Simulation summary

Within GGA-PBEsol, Cu2CdSnS4 (Pmm2) (with the lattice vectors of Cu2CdSnSe4) is found to have a spectral reflectance at 589 nm of 20.52 %, an index of refraction at 589 nm of 2.343, a k (589 nm) of 0.784, an index of refraction at 193 nm of 1.883 and a k (193 nm) of 1.699.
Within HSE, chalcopyrite MgSiP2 (I-42d) (-4.5% uniaxial strain along [110]) is found to have a V/N of 20.4 Å^3/atom. In experiments on unstrained MgSiP2 (I-42d), the volume is 20.65 Å³/atom (diffraction).
Within r²SCAN, Y3FeSn (Pm-3m) is found to have a V/N of 26.4 Å^3/atom.
PbAs2O6 (P-31m) was studied in HSE, where its calculated E_gap equals 3.94 eV.
FeRh4AgGa2 (P4/mmm) was studied in GGA-PBEsol, where its electronic density of states near the Fermi level (within about 0.2 eV) equals 0.503 states/eV per atom, its spin polarization near the Fermi level equals -9.27 % and its maximum atom-resolved spin moment equals 3.148 μ_B.
Within HSE, Ba4Ca2SnGeTe8 (C2/m) (shear strain of +3% between the [001] and [010] directions) is found to have a calculated E_gap of 2.05 eV.
Within PET-MAD-S 1.6 (machine-learned potential), Ir3CuAl4 (P2/m) is found to have a heat of formation of -0.76 eV per atom.
Sr3AsClBr2 (P4/mmm) was studied in HSE, where its calculated E_gap equals 2.32 eV.
Cd3Zn3Se5Te (P3m1) (+1.6% biaxial strain in the (0001) plane) was studied in LDA+U, where its V/N equals 25.6 Å^3/atom.
Within GGA-PBEsol, Fe4Co4PtNi (Amm2) (at 10 GPa) is found to have a maximum atom-resolved spin moment of 2.503 μ_B.
Within r²SCAN, Li2InGaSe4 (I-42m) is found to have an incompressibility of 17 GPa.
Within GGA-PBEsol, Y3Co2Sn3 (C2/m) is found to have a heat of formation of -0.57 eV per atom.
Within HSE, BaV2HfO6 (P4/mmm) is found to have a maximum atom-resolved spin moment of 1.813 μ_B.
Within LDA, Pb2InNbO6 (Fm-3m) is found to have a calculated lowest direct band-gap energy E_dir of 2.423 eV.
Within r²SCAN, Cu3SbTe4 (I-42m) (biaxially strained by +2% in the (001) plane) is found to have an ε⊥ (normal to the (001) plane) of -2.448 %.
Within rVV10, C5FeTe5 (C2/c) is found to have an average electron effective mass of 2.39 mₑ.
Within TM, ordered Ta1.5Nb0.5Mo (I4/mmm) (I4/mmm-type order, 67% pairs of dissimilar atoms) is found to have a heat of formation of -0.11 eV per atom.
InSbSSe2 (P3m1) (+1% uniaxial strain along [11-20]) was studied in rev-vdW-DF2, where its average electron effective mass equals 0.16 mₑ.
FeCo3Ni2 (Cmmm) was studied in GGA-PBEsol (remark: without LO-TO splitting), where its ω_max(Γ) equals 279 cm^-1.
Sc4AsSb2Bi (P2/m) (at 1 GPa) was studied in PET-MAD-S 1.6 (machine-learned potential), where its V/N equals 24.2 Å^3/atom.
Ca2PdAu3In2 (P3m1) was studied in GGA-PBEsol (remark: without LO-TO splitting), where its ω_max(Γ) equals 207 cm^-1.
Within GGA-PBEsol, cubic GaSb (under biaxial strain of -2.4% in the (001) plane, other dimensions fixed) (remark: without LO-TO splitting) is found to have an ω_max(Γ) of 236 cm^-1. In experiments on unstrained GaSb (zinc blende, F-43m), the highest zone-centre phonon is 225.6 cm⁻¹ (Raman scattering).
Within evGW@r2SCAN, AlSH (P1) is found to have a calculated E_gap of 3.96 eV.
Within vdW-DF2, C16H22Br6F2P2Sn (P-1) is found to have an average electron effective mass of 1.62 mₑ.
NbCo6Mo (P4/mmm) was studied in GGA-PBEsol, where its V/N equals 11.5 Å^3/atom.
Within MACE-MPA-0 (machine-learned potential), CsCrO2 (Fd-3m) (remark: without LO-TO splitting) is found to have an ω_max(Γ) of 555 cm^-1.
OsS2Cl12 (C2/m) was studied in rVV10, where its crystal density equals 2.914 g/cm³, its mean NN distance equals 2.211 angstrom, its cell length a equals 13.01 angstrom, its length of lattice vector b equals 10.60 angstrom, its unit-cell edge length c equals 5.916 angstrom and its β (conventional cell) equals 108.4 deg.
Within r²SCAN, Ag2MnSeO6 (R3) (with the lattice vectors of Ag2MnTeO6) is found to have a mean NN distance of 1.962 angstrom and a mean distance between the selenium site and the 6 closest atoms of 1.846 angstrom.
Within HISS, AgAuTl2Te8 (P-1) is found to have a calculated E_gap of 0.00 eV.
Within HSE, Cs3K2AgSb2 (R-3m) (-3.6% biaxial strain in the (10-10) plane) (remark: doubtful) is found to have a hole effective mass (harmonic mean over directions) of 1.105 mₑ.
MoAl5 (R32) was studied in HSEsol, where its incompressibility equals 134 GPa.
PdSiSe3 (C2/m) (under uniaxial strain of -2% in the [100] direction) was studied in r2SCAN+rVV10, where its hole effective mass (harmonic mean over directions) equals 0.948 mₑ.